## GeSn2 (P-3m1), at 1.5 GPa
DFT (r2SCAN) results
density of states within about 0.2 eV of the Fermi energy: 0.053 states/eV per atom

## CdHgZnTe3 (Cm)
DFT (r2SCAN) results
theoretical direct band gap: 0.677 eV

## rhombohedral indium scandium oxide (InSc$_3$O$_6$) (R3)
DFT-LDA results
remark: doubtful
harmonic average of the effective mass of holes over crystal directions: 2.383 m_e

## tetragonal indium molybdenum oxide (In$_2$MoO$_6$) (P4$_2$/mnm)
DFT (PBE) results
effective mass of electrons: 0.57 m_e

## orthorhombic In$_2$SSe (Pmn2$_1$)
DFT (PBE) results
remark: doubtful
b-axis lattice constant: 4.942 Å

## Cr3Si (Fm-3m)
PET-OMat-S (machine-learned potential) results
mean atomic volume: 12 Å^3/atom
observed: Cr3Si (Pm-3n): volume = 11.81 Å³/atom (diffraction)

## TiNbGe4 (F222)
DFT (PBEsol) results
density of states within about 0.2 eV of the Fermi energy: 0.353 states/eV per atom

## orthorhombic cadmium manganese sulfide (Cd$_3$MnS$_4$) (Amm2)
DFT (PBE) results
magnetic moment: 0.6 Bohr magnetons per atom

## orthorhombic gold gallium fluoride (AuGaF$_4$) (Cmmm)
PBE+D3(BJ) results
remark: doubtful
b-axis lattice constant: 7.979 Å
average nearest-neighbor distance: 2.001 Å

## orthorhombic CCo$_2$Se (Pmn2$_1$)
DFT (PBE) results
density of states within about 0.2 eV of the Fermi energy: 0.693 states/eV per atom

## InHF2 (P4/mmm), on the lattice of ScHF2
DFT (r2SCAN) results
harmonic average of the effective mass of holes over crystal directions: 0.602 m_e

## rhombohedral Au-Sn compound Au$_5$Sn (R32), -0.75% biaxial strain in the (0001) plane
PET-OMAD-S (machine-learned potential) results
mean atomic volume: 18 Å^3/atom
observed: unstrained Au5Sn (R32): volume = 17.88 Å³/atom (diffraction)

## cubic Mg-Lu-Ta compound MgLu$_2$Ta (Fm$\bar{3}$m)
vdW-DF-cx results
mean atomic volume: 22 Å^3/atom

## monoclinic tin platinum sulfide (SnPtS$_4$) (P2/m), -1% biaxial strain in the (100) plane
GW (G0W0 from PBE) results
theoretical direct band gap: 1.878 eV

## InN (indium nitride), +1% biaxial strain in the (11-20) plane
PW91 results
ΔE vs. the undeformed cell: 1.939 meV atom⁻¹
mean in-plane stress σ$_∥$ (positive = tensile): 1.891 GPa

## tetragonal Fe-Co-Ni compound Fe$_7$Co$_4$Ni$_3$ (P4/mmm), at 16 GPa
r2SCAN+rVV10 results
magnetic moment: 2.1 Bohr magnetons per atom

## fluorite CdF2 (Fm-3m)
PET-OMat-S (machine-learned potential) results
mean atomic volume: 14 Å^3/atom
observed: volume = 13.03 Å³/atom (diffraction)

## cubic K2SnCl6 (Fm-3m), +2.25% biaxial strain in the (001) plane
PET-MAD-S 1.6 (machine-learned potential) results
ΔE vs. the undeformed cell: 1.748 meV atom⁻¹
mean in-plane stress σ$_∥$ (positive = tensile): 0.436 GPa

## monoclinic Ag$_2$In$_4$LiNaS$_8$ (C2), +3% biaxial strain in the (001) plane
DFT (r2SCAN) results
harmonic average of the effective mass of holes over crystal directions: 0.584 m_e
ΔE vs. the undeformed cell: 9.424 meV atom⁻¹
mean in-plane stress σ$_∥$ (positive = tensile): 2.051 GPa

## cubic Lu$_2$Si$_2$O$_7$ (lutetium pyrosilicate) (Fd$\bar{3}$m), +1% uniaxial strain along [110]
DFT (PBEsol) results
theoretical energy gap: 5.0 eV
observed: unstrained Lu2Si2O7 (C2/m): optical gap = 7.15 eV (10 K, exciton peak in synchrotron VUV luminescence excitation)

## orthorhombic tin silicide (SnSi$_3$) (Fmm2), +0.75% biaxial strain in the (010) plane
DFT (PBEsol) results
mean atomic volume: 25 Å^3/atom

## tetragonal Ta-Nb-Ir compound TaNbIr$_2$ (P4/mmm), -0.8% biaxial strain in the (001) plane
MACE-MPA-0 (machine-learned potential) results
ΔE vs. the undeformed cell: 3.133 meV atom⁻¹
mean in-plane stress σ$_∥$ (positive = tensile): -3.878 GPa

## orthorhombic Ga$_7$P$_3$Sb$_4$ (Imm2)
PBEsol+D3(BJ) results
formation energy: -0.1 eV per atom

## orthorhombic hafnium vanadium silicide (HfVSi$_2$) (Pmmm)
DFT (PBEsol) results
mean atomic volume: 15 Å^3/atom

## In2GaPAs2 (Cm)
DFT (PBE) results
remark: doubtful: it includes the strain energy of another functional's geometry
formation energy: -0.3 eV per atom

## Zr2TiPdSi4 (Pm)
DFT (r2SCAN) results
unit-cell edge length a: 5.298 Å
b-axis lattice constant: 3.734 Å
c-axis lattice parameter: 6.596 Å
mass density: 5.745 g cm⁻³
average nearest-neighbor distance: 2.570 Å
β (conventional cell): 95.86 degrees

## trigonal C$_2$SiTi (P3m1), +1% biaxial strain in the (0001) plane
DFT (PBEsol) results
unit-cell edge length a: 3.214 Å
c-axis lattice parameter: 15.75 Å
mass density: 3.535 g cm⁻³
average nearest-neighbor distance: 1.939 Å
smallest first-neighbour distance of carbon: 1.857 Å
distance from carbon to the furthest atom in its first coordination sphere: 2.070 Å

## monoclinic sodium thallium manganese oxide (NaTlMnO$_2$) (P2$_1$/c)
DFT (r2SCAN) results
largest atomic spin magnetic moment: 4.360 Bohr magnetons

## Ru2CoPtSi8 (R3m)
vdW-DF-C09 results
density of states within about 0.4 eV of the Fermi energy: 0.373 states/eV per atom

## rhombohedral Be$_2$S$_4$SeZn$_3$ (R3m)
DFT (PBEsol) results
elastic modulus C$_{13}$: 45.97 GPa
elastic modulus C$_{33}$: 168.3 GPa
elastic modulus C$_{44}$: 34.14 GPa
isotropic Poisson ratio (VRH): 0.289
longitudinal wave speed c$_L$ in a polycrystal: 5.811 km/s
aggregate shear-wave velocity V$_S$: 3.164 km/s

## SiSn (Cm), +1.5% uniaxial strain along [010], other dimensions held
DFT (PBE) results
density of states within about 0.2 eV of the Fermi energy: 0.067 states/eV per atom
ΔE vs. the undeformed cell: 1.790 meV atom⁻¹
σ$_{uniaxial}$ (tensile > 0): 1.531 GPa

## monoclinic iron cobalt nickel boride (FeCo$_2$NiB$_2$) (Cm), +2% biaxial strain in the (010) plane, other dimensions held
DFT (PBEsol) results
remark: doubtful: the average over energy may be far from the value at the Fermi level itself, and can even change the other way
density of states within about 0.2 eV of the Fermi energy: 1.102 states/eV per atom